cubic Mg4Pt7Ge6 (space group Im-3m, cubic) / DFT-r2SCAN / NN Pt–Ge separation: 2.56 Å / NN Mg–Pt separation: 2.90 Å
orthorhombic CaMg14VO16 (space group Pmmm, orthorhombic) / r2SCAN+U / E_f: -3.0 eV/atom
tetragonal IrPd4Pt4 (space group I4/mmm, tetragonal) / DFT-r2SCAN / PDOS(EF) of iridium 5d orbitals per eV per atom of Ir: 2.24 / PDOS(EF) of palladium 4d orbitals per eV per atom of Pd: 1.11 / PDOS(EF) of platinum 5d orbitals per eV per atom of Pt: 1.29
tetragonal Y2CuZn7 (space group P-4m2, tetragonal) / DFT-r2SCAN / elastic stiffness C11: 104 GPa / elastic stiffness C12: 77.0 GPa / elastic stiffness C13: 82.5 GPa / elastic stiffness C33: 102 GPa / elastic stiffness C44: 38.3 GPa / elastic stiffness C66: 36.2 GPa
monoclinic La4PTeS2 (space group P2/m, monoclinic) / r2SCAN+rVV10 / EFG Vzz (P): 0.38 ×10²¹ V/m² / asymmetry parameter of the electric field gradient at P: 0.77 / EFG Vzz (Te): 2.02 ×10²¹ V/m² / asymmetry parameter of the electric field gradient at Te: 0.59
orthorhombic Sr2NiNpS5 (space group Cmc21, orthorhombic) / DFT-r2SCAN / E above hull: 34 meV/atom / atomization energy per atom: 4.85 eV/atom / ρ: 4.91 g/cc / formation energy per atom including spin-orbit coupling: -1.802 eV/atom
orthorhombic NaZnCo2F8 (space group Cmmm, orthorhombic) / r2SCAN+U / largest on-site spin moment (sphere-integrated): 2.90 μB
C4H10O6Zn (space group C2/c) / r2SCAN+rVV10 shifted to the HSE06 gap / direct absorption edge (α = 1 μm⁻¹): 7.17 eV / calculated optical absorption onset relative to Eg: 0.17 eV / direct absorption edge (α = 10 μm⁻¹): 7.82 eV / α_dir(589 nm): 0.00 per μm / ideal solar conversion efficiency of a 0.5 micron thick PV cell without phonon-assisted absorption: 0.0 %
tetragonal NaAcMo2O8 (space group I-4, tetragonal) / DFT-r2SCAN / number of 2p electrons per oxygen atom in filled states: 4.8 / occupied O 2p band centre relative to the VBM: -1.80 eV
orthorhombic Pb3O2I2 (space group Pnma, orthorhombic) / r2SCAN+rVV10 / volume: 28 A^3/atom; vs measured: volume 28.44 Å³/atom (diffraction)
triclinic KCu5V3O13 (space group P-1, triclinic) / r2SCAN+U / average QTAIM atomic volume of K: 18.5 Å³ / average QTAIM atomic volume of Cu: 9.5 Å³ / average QTAIM atomic volume of V: 7.5 Å³ / average QTAIM atomic volume of O: 13.6 Å³
Mg2AgGe2 (space group P4/mbm) / DFT-r2SCAN / wavelength of the reflectance dip: 580 nm / R at the reflectance dip: 47 %